Calculated properties

| Crystal | Space group | System | Functional | Remark | Result | experiment |
|---|---|---|---|---|---|---|
| bcc indium | - | - | OFR2 | - | density of states within about 0.2 eV of the Fermi energy 0.459 states/eV per atom; mean carrier speed at the Fermi energy 15.18 10⁵ m/s; ħω_p (directional average) 10.59 eV; ⟨ρλ⟩ (orientational average) 6.844 10⁻¹⁶ Ω m² | In (I4/mmm): plasma energy = 10.9 eV (unrestricted Drude plus two-Lorentz fit) |
| In-Al-Bi compound In3Al2Bi2 | C2/m | - | PBEsol | - | lowest optical phonon frequency at Γ (imaginary shown as negative) 38.15 cm⁻¹ | - |
| Sr2SbAsH2 | Pm | - | GAM | - | largest normal-mode wavenumber at the simulation cell's Brillouin-zone center 1961 cm⁻¹ | - |
| Mg-Pt-Cu compound MgPtCu4 | F-43m | - | EAM (force field) | without LO-TO splitting | top zone-centre optical mode 365 cm⁻¹ | - |
| Hf3NbC2Si2 | P3m1 | - | r2SCAN | - | unit-cell edge length a 3.246 Å; length of lattice vector c 13.17 Å; density ρ 9.789 g/cm³; average distance from each atom to its closest neighbor 2.378 Å | - |
| V3P (vanadium phosphide) | Pm-3n | - | LDA | - | E_form -0.76 eV/atom | - |
| TiNbRu2 | P4/mmm | +3.6% shear strain between [100] and [001] | PET-OMAD-S (machine-learned potential) | without LO-TO splitting | top zone-centre optical mode 254 cm⁻¹ | - |
| Mg-In-Al compound Mg6InAl | Amm2 | - | PBEsol | doubtful | density of states within about 0.2 eV of the Fermi energy 0.471 states/eV per atom | - |
| monoclinic CaGe2O5 | - | -2% uniaxial strain along [010] | rigid-ion Morse (force field) | - | elastic strain energy 3.329 meV atom⁻¹; uniaxial stress (+ tensile, − compressive) -4.430 GPa | - |
| Y2PdSi | Amm2 | - | PBEsol+DMFT | - | largest paramagnetic-state d-shell local moment at long times 0.000 Bohr magnetons; max. d-shell μ_inst 0.768 Bohr magnetons; mass enhancement m*/m 1.003 | - |
| AlInCu2Te2Se2 | P1 | - | PBEsol | without LO-TO splitting | top zone-centre optical mode 330 cm⁻¹ | - |
| CGe2Si5 | I-42m | +1.5% shear strain between [110] and [001] | GW (G0W0@HSE06) | - | calculated band-gap energy 0.89 eV | - |